Computed values

Within PBEsol, fluorite-type NiSi₂ (under 2 GPa) is found to have a lattice constant a of 5.367 Å, a density of 4.935 g/cm³, a mean distance to the nearest neighbour of 2.324 Å, a shortest distance from Ni to its first shell of neighbours of 2.324 Å, a longest distance from Ni to its first shell of neighbours of 2.324 Å and a change in volume of -1.216 %. As measured, NiSi2 (cubic, Fm-3m) at ambient pressure has a = 5.406 Å and a density of 4.83 g/cm³ (298 K). C1 Hf1 N1 Ti1 (P4/mmm) was studied in PBEsol, where its lattice constant a equals 3.111 Å, its lattice constant c equals 4.453 Å, its density equals 9.727 g/cm³ and its mean distance to the nearest neighbour equals 2.200 Å. O1 Zn1 was studied in PBEsol, where its lattice constant a equals 3.238 Å, its lattice constant c equals 5.225 Å, its density equals 5.698 g/cm³, its mean distance to the nearest neighbour equals 1.973 Å, its shortest distance from Zn to its first shell of neighbours equals 1.973 Å and its longest distance from Zn to its first shell of neighbours equals 1.980 Å. In the lab, it shows a = 3.25 Å (wurtzite, bulk) and a density of 5.7 g/cm³ (zincite). Within PBEsol, InBr (Cmcm) is found to have a lattice constant a of 4.468 Å, a lattice constant b of 12.02 Å, a lattice constant c of 4.493 Å, a density of 5.359 g/cm³ and a mean distance to the nearest neighbour of 2.983 Å. When it is measured, a = 4.46, b = 12.39, c = 4.73 Å (diffraction, on the paper's own axes) and the density is 4.98 g/cm³.